Computed values

Compound; Symmetry; Case; Functional; Remark; Result; observed
BaSn₂P₂; R3̄m, no. 166; -; HSE06; -; theoretical minimum vertical gap between the valence and conduction bands 0.22 eV; -
Sc₃SbTe₂; R3̄m, no. 166; pair: Sb Te; a learned potential, in random cells that it relaxed and DFT didn't; -; ordering energy from a machine-learning potential, with cells relaxed by the potential rather than by DFT 13 meV per atom; -
LaYbSe₃; Cmcm, no. 63; -; r2SCAN+rVV10; -; enthalpy of formation -2.13 eV atom⁻¹; -
Sc₅GeTe₄; I4/m, no. 87; -; r2SCAN+rVV10; -; compression modulus 68 GPa; -
(010)-oriented Y₆Mg₅Sn surface; Cmmm, no. 65; -; r2SCAN; -; workfunction 3.75 eV; -
Ta2Mn3Ir; R-3m; (01-15) surface; r2SCAN; -; workfunction 4.33 eV; -
PdSe; P4₂/m, no. 84; -; r2SCANh; -; average volume per atom 19.9 Å³ per atom; PdSe (P42/mbc): volume = 19.50 Å³/atom (153 K, diffraction)
CoTeO₃; Pnma, no. 62; -; r2SCAN; -; compression modulus 101 GPa; -
Ag₂SiS₃; P2₁/c, no. 14; -; DD-r2SCANH with spin-orbit coupling; -; E_g^dir − E_g (DD-r2SCANH) 0.19 eV; -
(115)-oriented Ra₅Rh₁₄B₁₀ surface; Fmmm, no. 69; -; r2SCAN; -; γ_surf 0.85 J/m²; -
Zr3Zn; I4/mmm; -; r2SCAN; -; "theoretical density 6.85 g/cm^3; ΔE vs. competing phases 45 meV per atom; cohesive energy E_c 4.75 eV atom⁻¹; total density of states (TDOS) at E_F 0.53 per eV per atom"; -
MnCo2Ga3; P4/mmm; -; r2SCAN; -; "maximum local moment m_max 3.35 μ_B; saturation magnetization 0.00 T; absolute spin polarisation at the Fermi level 0.00 %; energy change from FM to the most stable non-FM ordering -10 meV per magnetic atom"; -
Y₂(SeO₄)₃; Pbcn, no. 60; -; HSE06; -; "theoretical minimum vertical gap between the valence and conduction bands 6.34 eV; theoretical band gap with SOC 6.34 eV"; -
YMgHg₂; Fm3̄m, no. 225; -; r2SCAN; -; average volume per atom 22.6 Å³ per atom; -
X2-Lu₂SiO₅; C2/c, no. 15; Zr at the Lu position (Zr_Lu); the study of a defect in HSE06 (with r2SCAN's lattice and size correction); -; "acceptor transition level of the defect above the valence band maximum (HSE06) 6.18 eV; deepest defect transition level measured from the nearer of the VBM and CBM (HSE06) 0.88 eV; dopant donor level below the CBM (HSE06) 0.88 eV"; -
Fe4Co3; R-3m; (10-17) surface; r2SCAN; -; γ_surf 2.61 J/m²; -
YMgRhIn₃; Pmma, no. 51; -; r2SCAN; -; average volume per atom 21.6 Å³ per atom; -
Ca₂Pd₁₂Ge₇; P6̄, no. 174; -; r2SCAN; -; average volume per atom 16.5 Å³ per atom; -
InWO₄; Cmmm, no. 65; -; r2SCAN+U; -; enthalpy of formation -2.08 eV atom⁻¹; -
RhTe2; Pa-3; neutral Te vacancy, Te-rich; r2SCAN+rVV10; -; defect formation enthalpy ΔH_f 1.83 eV; -
NiOsSb4; C2/m; (20-1) surface, no spin; r2SCAN+rVV10; -; γ_surf 1.27 J/m²; -
(131)-oriented Fe₅B₆ surface; Cmmm, no. 65; -; r2SCAN+rVV10; -; γ_surf 2.15 J/m²; -
AgPtAsS₂; Cmc2₁, no. 36; -; r2SCAN+rVV10; -; "theoretical density 7.67 g/cm^3; ΔE vs. competing phases -7 meV per atom; cohesive energy E_c 4.07 eV atom⁻¹"; -
In₂VO₅; Pnma, no. 62; -; r2SCAN; the magnetic order is undecided; net spin moment 0.12 Bohr magnetons per atom; -